DFT results

compound; space group; case; measured; theory; remark; calculated lowest direct bandgap [eV]
InAl₄AsSb₄; R3m; ε = +1.5% along [11-20], all other strain components zero; -; DFT-HSE06; -; 0.464
chalcopyrite AgGaSe2; I-42d; -; band gap = 1.8 eV (powder, optical band gap); DFT-HSE06; -; 1.389
Si₇Ge₉; P3m1; uniaxial strain ∥ [0001]: +2.4%; -; evGW@r2SCAN; -; 1.239
Rb₃K₃Hg₃Te₂Se; Imm2; at 1 GPa; -; M08-HX; -; 4.466
BaYF₅ (barium yttrium fluoride); P4/mmm; -2.25% biaxial strain parallel to (001); -; DFT-HSE06; -; 8.727
Ge2Si; P-3m1; -1.5% biaxial strain in the (0001) plane; -; DFT-HSE06; -; 1.363
InSeO₃F; P2₁/m; -; -; r2SCAN+rVV10; -; 3.965
Ga₅P₂As₃; I-4m2; lattice fixed to that of In₅P₂As₃; unstrained GaAs0.6P0.4 (alloy, F-43m): band gap = 1.91 eV (300 K); PBE0; -; 0.436
Cs₄OCl₂; I4/mmm; -; -; DD-RSH-CAM; -; 3.608
KNaMg₂Si₄O₁₀F₂; C2/m; ε = -4.5% along [100], all other strain components zero; -; DFT-HSE06; -; 7.417
MgTe; F-43m; +1% uniaxial strain along [001]; unstrained MgTe (F-43m): band gap = 3.67 eV (2 K); evGW@r2SCAN; -; 4.397
In₂GaAlP₄ (indium gallium aluminum phosphide); Pm; -; -; DFT-HSE06; -; 1.780
BaCaZnSb2; Cmc21; -; -; DFT-PBEsol; doubtful: the gap is so narrow that the bands may be crossed or inverted; 0.207
NaN₃ (sodium nitride); C2/m; -; -; DFT-HSE06; -; 5.848
CsKSe (cesium potassium selenide); C2/m; lattice fixed to that of CsTlSe; -; AM05; -; 1.639
Ga2PAs; P3m1; -; GaP0.5As0.5 (alloy, F-43m): smallest direct gap = 2.04 eV (polycrystal, 1e+17 carriers per cm³, 300 K, electroreflectance); PBE0-1/3; -; 2.765
AgTaO₃ (silver tantalum oxide); C2/m; +1.6% biaxial strain parallel to (010); -; DFT-r2SCAN; -; 2.158
KRbLaYTe₄; P2/m; -; -; mBJ; -; 2.156
BeZnSeTe; Pmm2; -; -; DFT (LDA); -; 1.333
Mg₃Zn₅S₅Se₃; P3m1; -; -; LAK; -; 2.513
MgZnO₂ (magnesium zinc oxide); P-4m2; -4.5% equibiaxial strain in (001), other strain components zero; MgZnO2 (alloy, P63mc): band gap = 4.5 eV (film); r2SCAN0; -; 4.746
Li5PSe; P4/mmm; on the lattice of Li5PS; -; DD-PBE0; -; 3.125
MoSTe; R3m; +2% biaxial strain in the (0001) plane; -; vdW-DF-C09; -; 1.238
Sr₄SSe₃; P4/mmm; -; -; DFT-r2SCAN; -; 2.668
LaYCu₂O₄ (lanthanum yttrium copper oxide); P-3m1; -; -; MN12-SX; -; 3.938
RbCl2F; P4/mmm; -0.5% uniaxial strain along [100]; -; BEEF-vdW; -; 2.478
Hg₂Cd₂SeTe₃; Fmm2; -; -; CAM-B3LYP; -; 2.876
Al₄PAs₃; R3m; at 6 GPa; -; DFT-HSE06; -; 2.928
YTeH; P-6m2; -3.6% uniaxial strain along [0001]; -; DFT-HSE06; -; 2.103
Li₂TeI₆; R-3; -; -; r2SCAN+D3(BJ); -; 2.211
SrNbSbO6; Cm; -; -; DFT-r2SCAN; -; 3.529
LiInSeS; I2₁2₁2₁; -; -; DFT-r2SCAN; -; 2.404